Simulation summary

According to r2SCAN meta-GGA, a sheet of NbMo3S4Se4 has a lattice parameter a of 3.304 Å, a lattice parameter b of 11.45 Å and a z_max − z_min of the atomic positions of 3.307 Å.

At the GGA-PBEsol level, TiRhPtZn (I-4m2) shows a D(E) averaged from about 0.2 eV below to about 0.2 eV above EF of 0.351 states/eV per atom and a Fermi velocity averaged over the Fermi surface of 5.898 10⁵ m/s.

According to HSE06 hybrid DFT, a CuGeNO(010) slab (Pmc2_1) (13.5 Å thin film) has a theoretical minimum direct energy gap of 2.796 eV.

At the GGA-PBEsol level, a (100) film of YPd2Si2 (~8 Å thick, outermost Pd replaced by Au) shows a workfunction of 4.49 eV.

At the PBEsol+DMFT level, an As dopant on a Sn site (AsSn) in RhSn2 (I4/mcm) (1/16 substitution) shows a largest lasting magnetic moment of any d shell in the paramagnetic regime of 0.050 Bohr magnetons and a max. instantaneous d moment of 1.165 Bohr magnetons.

According to WC, an ordered HgS0.6Se0.4(100) slab (C2) (4.7 Å thin film) has an E_vac − E_CBM of 3.54 eV.

At the HSE06 hybrid DFT level, a S dopant on a Te site (STe) (8-fold site) in Ni6GeTe2 (I4mm) (1/8 substitution) shows a ΔE_sub of -0.08 eV.

According to EAM (force field), Fe5Co4 (I4/mmm) has a mean atomic volume of 11.4 Å³/atom.

According to GGA-PBEsol, ZrTiN2 (C2) has a D(E) averaged from about 0.4 eV below to about 0.4 eV above EF of 0.391 states/eV per atom.

At the GGA-PBEsol level, a (11-20) film of CaAuAs (about 11 Å thick (on the ordered crystal's own axes), with P for the outermost As) shows a D(E) averaged from about 0.2 eV below to about 0.2 eV above EF of 0.263 states/eV per atom.

According to r2SCAN meta-GGA, the (001) surface of Ti3Zn2O (P4132) (8.4 Å film) has a D(E) averaged from about 0.2 eV below to about 0.2 eV above EF of 0.773 states/eV per atom.

According to r2SCAN meta-GGA, a neutral vacancy on the Mo sublattice (VMo) in SrMoF6 (Fm-3m) (32-atom simulation cell) has an average outward movement of the atoms coordinating the defect site of 0.240 Å and a maximum host-atom displacement of 0.240 Å.

Measurements on SnSe (orthorhombic (GeS-type, Pnma)) find an electron affinity of 4.03 eV ((100) face, photoemission plus optical absorption). At the r2SCAN+rVV10 level, a sheet of orthorhombic stannous selenide (Pnma) (1-layer slab) shows an E_vac − E_CBM of 3.26 eV.

According to r2SCAN+SOC, a W dopant on a vanadium site (W_V) in VAgGa (P4/nmm) (1/8 substitution) has a D(E) averaged from about 0.4 eV below to about 0.4 eV above EF of 0.449 states/eV per atom.

At the HISS level, the (001) surface of Ag2SeO4 (Fddd) (9.4 Å film) shows an E_vac − E_CBM of 4.57 eV.

At the optPBE-vdW level, the (010) surface of LaIrAl (Pnma) (6.4 Å film) shows a D(E) averaged from about 0.2 eV below to about 0.2 eV above EF of 0.603 states/eV per atom.